Computed values

rubidium mercury tin telluride Rb₂HgSnTe₄ [#121], (100) surface plane, outermost layer 2 Te, subsurface Rb₂HgSn by r2SCAN+rVV10 -> calculated Eg(surface) 0.80 eV
intermetallic Ca₃Au₃In(101) surface [#62], outermost layer Ca, subsurface Au₂In and, on the other side, outermost layer Ca, subsurface Ca and Ca by r2SCAN meta-GGA -> average surface energy 0.81 J m-2, directionally averaged mean tensile surface stress f 0.8 N/m
AgCuCdSiSe₄ [#82], Mg-on-Cu substitution (Mg_Cu) by HSE06 hybrid DFT -> (+1/0) charge transition level above the VBM 1.36 eV, (+1/0) charge transition level below the CBM 0.01 eV
hexagonal La₂O₃ [#164], Y–vacancy complex (Y_La–Vac_La) by PBE0 (remark: the host may rearrange around Y_La–v_La(0); the host may rearrange around Y_La–v_La(-1)) -> (0/-1) charge transition level above the VBM 1.30 eV
niobium vanadium selenide Nb₃VSe₆ [#182], (0001) surface plane, outermost layer V, subsurface 3 Se by r2SCAN meta-GGA -> workfunction 2.84 eV
GeO2, N migration by the interstitial mechanism, α-quartz, charge +3 by RPA+ on HSE06's orbitals (remark: this method missed its lab check) -> diffusion barrier along [0 0 1] 1.32 eV
Sm(SeO3)Cl [Pnma], S on Cl's site, in equilibrium with the phases into which the crystal would decompose by r2SCAN with HSE06 band edges -> charge-state +2 formation energy (EF at the VB maximum) 0.70 eV, charge-state +1 formation energy (EF at the VB maximum) 2.52 eV, charge-state 0 formation energy (EF at the VB maximum) 4.37 eV, charge-state -1 formation energy (EF at the VB maximum) 6.96 eV
Sr2BiV3O11 [P-1], N on O's site, site 2i at 0.47 0.66 0.41 by r2SCAN with HSE06 band edges -> (+3/+2) charge transition level above the VBM 0.88 eV, (+3/+2) charge transition level below the CBM 3.16 eV, (+2/+1) charge transition level above the VBM 1.50 eV, (+2/+1) charge transition level below the CBM 2.54 eV, (+1/-1) charge transition level above the VBM 1.77 eV, (+1/-1) charge transition level below the CBM 2.27 eV
cadmium tin arsenide Cd₂SnAs₄ [#62], (100) surface plane, outermost layer As, subsurface Cd₂SnAs, from the bulk band edges by HSE06 hybrid DFT -> IP 4.98 eV
Ti4GeSi3 [P21/m], (001) surface, ending in half a plane of Ge over Si by r2SCAN meta-GGA -> workfunction 4.83 eV
Ba3Ca2Si2N6 [C2/c], Ca on Ba's site, site 4e at 0 0.1 0.25 by r2SCAN with HSE06 band edges -> (+1/0) charge transition level above the VBM 0.20 eV, (+1/0) charge transition level below the CBM 2.43 eV
Mg₂Ga₂Te₂S₃ [#164] by HSE06 hybrid DFT -> calculated monolayer bandgap Eg 2.45 eV
Ca2HfS4 [Cmmm], (201) surface, ending in S over Ca2HfS2, from the bulk band edges by HSE06 hybrid DFT -> IP 5.82 eV
Hf₃GeO₈ [#215], Ge–Hf exchange defect, charge: 0 by r2SCAN meta-GGA -> antisite pair formation energy (nearby sites) 2.25 eV
manganese selenide MnSe [#186], neutral Mn vacancy (Vac_Mn), Mn-rich regime by r2SCAN meta-GGA -> unrelaxed defect formation energy 3.79 eV, Δμ_tot 3 Bohr magnetons
titanium vanadium indium carbide TiVInC [#164], (10-11) surface plane, outermost layer half a layer of Ti, subsurface half a layer of C, In, V, half a layer of Ti and C by r2SCAN meta-GGA -> workfunction 3.96 eV
La2ZnPdO6 [P21/c], Pd on La's site, in equilibrium with the phases into which the crystal would decompose by r2SCAN with HSE06 band edges -> formation energy (EF = Eg/2) 3.22 eV
yttrium sulfide Y₆S₅ [#12], (131) surface plane, outermost layer Y₆S₅, subsurface Y₆S₅ by r2SCAN meta-GGA -> specific surface energy 0.73 J m-2
strontium calcium molybdenum oxide Sr₂CaMoO₆ [#59] by r2SCAN meta-GGA -> calculated min. direct gap 2.53 eV [experiment: Sr2CaMoO6 (P21/c): band gap = 2.7 eV (powder, diffuse reflectance)]
Zn₂Si₂AsP₃(001) surface [#5], outermost layer half a layer of As, subsurface Zn by r2SCAN meta-GGA -> outward relaxation of surface As atoms relative to the slab center -0.21 angstrom
cassiterite (SnO₂), N–Zn complex (N_O–Zn_Sn) by HSE06 hybrid DFT (remark: N_O–Zn_Sn(+5) may not be converged) -> (+5/+3) charge transition level above the VBM 0.09 eV, (+5/+3) charge transition level below the CBM 2.75 eV
2H-MoSe₂(0001) surface [#194], outermost layer Se, subsurface Mo, from the bulk band edges by HSE06 hybrid DFT -> IP 5.38 eV
Mo3Se4S2 [P3m1], S vacancy, site 1b at 1/3 2/3 0.27 by r2SCAN+rVV10 with HSE06 band edges -> (0/-1) charge transition level above the VBM 0.71 eV, (0/-1) charge transition level below the CBM 0.15 eV
In₂TeSe₂ [#109], Te self-interstitial (Teᵢ) by r2SCAN+rVV10 with HSE06 band edges (remark: further charges may be stable) -> zero-phonon line for electron capture in charge state +2 1.52 eV, E_rel (e⁻ capture at q = +2) 0.86 eV, average phonon energy for electron capture in charge state +2 10 meV, S (Huang–Rhys, lower bound) for e⁻ capture at q = +2 88.7, classical electron capture barrier ΔEb (initial charge +2) 0.12 eV, peak emission energy Eem for electron capture at charge +2 (if radiative) 0.66 eV
Ti3TaO8 [P2] by r2SCAN meta-GGA -> ΔHf -3.24 eV atom⁻¹
ordered Cd₀.₇₅Zn₀.₂₅O [#31], O vacancy (Vac_O), 4b (0.23 0.68 0.6), allowed μi giving the lowest defect E_form by r2SCAN with HSE06 band edges (remark: further charges may be stable) -> formation energy (EF = Eg/2) -0.69 eV
CrB-type VB(110) surface [#63], outermost layer V, subsurface B by r2SCAN meta-GGA -> specific surface energy 4.84 J m-2
Na2ZnB6O11 [C2/c], (110) surface, ending in O over Na, O, B, BO and NaBO2 by r2SCAN meta-GGA -> energy of occupied surface states above the valence band maximum 0.61 eV, bulk CBM minus lowest unoccupied surface-state energy 0.14 eV, average surface stress (fxx + fyy)/2 (positive in tension) -0.4 N/m
SrRh1.5Ir0.5 [Fd-3m], random alloy by r2SCAN meta-GGA -> V/N 19.0 Å³ per atom
bismuth indium gallium sulfide BiIn₂GaS₆ [#11], H interstitial defect (Hᵢ), at the allowed chemical potentials that minimize its formation energy by r2SCAN+rVV10 with HSE06 band edges -> formation energy (EF = Eg/2) 0.96 eV
4H-SiC [P63mc], Ga on Si's site next to vanadium (V, which isn't a vacancy) on Si's site by r2SCAN meta-GGA -> E_bind (Ga_Si (q = -1) + V_Si (q = +1) -> (Ga_Si-V_Si) (q = 0), energy released on pairing) 0.62 eV, E_bind (Ga_Si (q = -1) + V_Si (q = 0) -> (Ga_Si-V_Si) (q = -1), energy released on pairing) 0.14 eV, E_bind (Ga_Si (q = -1) + V_Si (q = -1) -> (Ga_Si-V_Si) (q = -2), energy released on pairing) -0.47 eV
monoclinic HfO2 [P21/c], Ca on Hf's site next to Nb on Hf's site by HSE06 hybrid DFT (remark: the host may rearrange around Ca_Hf–Nb_Hf(+1); the host may rearrange around Ca_Hf(0)) -> E_bind (Ca_Hf (q = 0) + Nb_Hf (q = +1) -> (Ca_Hf-Nb_Hf) (q = +1), energy released on pairing) 0.14 eV